First-principles data

formula & space group & case & method & result & measured \\
\hline
ordered Hf₀.₅Ti₀.₅As₀.₅P₀.₅ & No. 186 & - & LDA & calculated E_gap 0.00 eV & - \\
calcium titanium oxide Ca₂TiO₄ & No. 139 & - & HSE & V/N 12.4 Å^3/atom & - \\
Mo & - & uniaxial [110] strain of -0.5% & PBEsol+DMFT & calculated E_gap 0.00 eV & unstrained Mo (Im-3m): band gap = 0 eV (a metal, no gap) \\
zirconium nitride Zr₃N & No. 167 & - & SG4 & V/N 17.7 Å^3/atom & - \\